rhombohedral Al$_3$NbO$_6$ (R3m), temperature: 300, grain: 20
functional: Boltzmann equation in r²SCAN
r2SCAN BTE lattice thermal conductivity at 300 K, averaged over x, y and z: 17.53 W/mK
lattice contribution to the thermal conductivity κ$_{lat}$ (300 K, 20 nm grains, r2SCAN): 7.7 W/mK

rhombohedral TlYSe$_2$ (R3m)
functional: DFT-r2SCAN
mass per unit volume: 6.38 g/cm³
ΔE vs. competing phases: 19 meV per atom
cohesive energy: 4.41 eV/atom
measured: TlYSe2 (monoclinic): density 6.34 g/cm³ (X-ray)

Pb2HgO2Cl2 (C2/m)
functional: rev-vdW-DF2
formation energy: -1.12 eV/atom

orthorhombic Tl$_3$AgO$_2$ (Ibam)
functional: DFT-r2SCAN
net magnetic moment μ: 0.00 μB/atom

cubic Pb$_3$GeS$_4$ (P2$_1$3)
functional: a learned potential, harmonic, on a structure that the potential relaxed and DFT didn't
lowest Γ-point optical phonon frequency from a machine-learned potential (negative if imaginary): 27 cm^-1
ω$_{max}$(Γ) (MLIP, no LO-TO splitting): 312 cm^-1
lowest vibrational wavenumber among modes that double the unit cell (machine-learned force field, negative when imaginary): 19 cm^-1
frequency of the most unstable phonon mode with a machine-learned interatomic potential (negative, or 0 if all modes are stable): 0 cm^-1
highest phonon frequency from a machine-learned interatomic potential: 313 cm^-1
average phonon frequency from a machine-learning interatomic potential: 145 cm^-1

orthorhombic Be$_2$ThB$_2$O$_7$ (Pmn2$_1$)
functional: DFT-PBEsol
static ε$_r$: 22.7

tetragonal Ti$_2$O$_3$F (P4/mmm)
functional: r²SCAN+rVV10
formation energy: -3.36 eV/atom

hexagonal Na$_3$SCl (P6$_3$mc)
functional: r²SCAN+rVV10
mass per unit volume: 1.76 g/cm³
ΔE vs. competing phases: 84 meV per atom
cohesive energy: 3.09 eV/atom

IrSn2 (I4/mcm)
functional: DFT-r2SCAN
smallest principal plasma frequency: 4.14 eV
ħω_p (largest principal component): 5.59 eV
rms group velocity of electrons at the Fermi energy: 8.15 10⁵ m/s
ρ × λ: 16.3 10⁻¹⁶ Ω m²
ρ$_{0λ}$ along the optimal transport axis: 14.5 10⁻¹⁶ Ω m²
highest ρλ among the transport axes: 21.8 10⁻¹⁶ Ω m²

triclinic Zn$_2$Ga$_2$Te$_3$Cl$_4$ (P1)
functional: DFT-HSE06
theoretical minimum direct energy gap: 3.57 eV

Ge2SiH (P-1)
functional: r²SCAN+rVV10
ΔE vs. competing phases: 30 meV per atom

AgAu (P-6m2)
functional: PBEsol with the coupling to phonons
Sommerfeld coefficient: 1.66 mJ/(mol K²)

Sr2ZrSi3O10 (P-1)
functional: DFT-r2SCAN
V/N: 12.0 Å³ per atom

orthorhombic NaAgI$_2$ (Pmn2$_1$)
functional: DFT-r2SCAN
high-frequency relative permittivity: 3.39
lowest Γ-point optical vibrational wavenumber: 16 cm^-1
highest zone-centre phonon wavenumber with the longitudinal-optical (LO) correction: 182 cm^-1
average polar-mode frequency ⟨ω⟩: 91 cm^-1

rhombohedral ordered K$_{0.5}$Na$_{0.5}$NbO$_3$ (R3)
functional: r²SCAN+rVV10, an upper bound
potential well depth ΔE of the polar state: 6.9 meV per atom
energy barrier for polarization reversal: 6.9 meV per atom

tetragonal CaSnSe$_2$ (I4$_1$/amd)
functional: r²SCAN+rVV10
V/N: 26.5 Å³ per atom

orthorhombic BiSCl (Pnma)
functional: DFT-r2SCAN
V/N: 28.0 Å³ per atom
measured: volume 25.33 Å³/atom (diffraction)

monoclinic K$_3$Hg$_6$Sn$_4$F$_{23}$ (C2/m)
functional: DFT-r2SCAN
theoretical Kane energy E$_P$ of the lowest direct interband transition: 2.05 eV

BaNiN (P42/mmc)
functional: DFT-r2SCAN
largest atom-resolved magnetic moment: 0.42 μ_B
saturation magnetisation μ_0M_s: 0.00 T
spin polarization ratio at the Fermi energy (absolute value): 0.0 %
E(lowest non-FM order) − E(FM): -11 meV per magnetic atom

tetragonal UHf$_3$C$_4$ (I4/mmm)
functional: DFT-r2SCAN
mass per unit volume: 12.90 g/cm³
ΔE vs. competing phases: 25 meV per atom
cohesive energy: 7.73 eV/atom
D(E$_F$): 0.45 per eV per atom

LaCu2Si2 (I4/mmm)
functional: r²SCAN+rVV10
V/N: 16.9 Å³ per atom

α-SnO
functional: DFT-r2SCAN
electron effective mass for density of states calculations: 0.48 m_e
effective electron mass m$_n$* in the direction of lowest mass: 0.22 m_e
maximum directional electron effective mass: 0.43 m_e
vertical energy gap from the conduction band edge to the next band up: 0.00 eV
hole density-of-states effective mass: 2.31 m_e
minimum eigenvalue of the hole effective-mass tensor: 0.75 m_e

tetragonal Pb$_2$ZnWO$_6$ (I4mm)
functional: r²SCAN+rVV10
mass per unit volume: 9.58 g/cm³
ΔE vs. competing phases: 22 meV per atom
cohesive energy: 5.18 eV/atom

orthorhombic MgPdZn (Pnma)
functional: r²SCAN, from the optical spectrum
ħω_p (Drude): 6.01 eV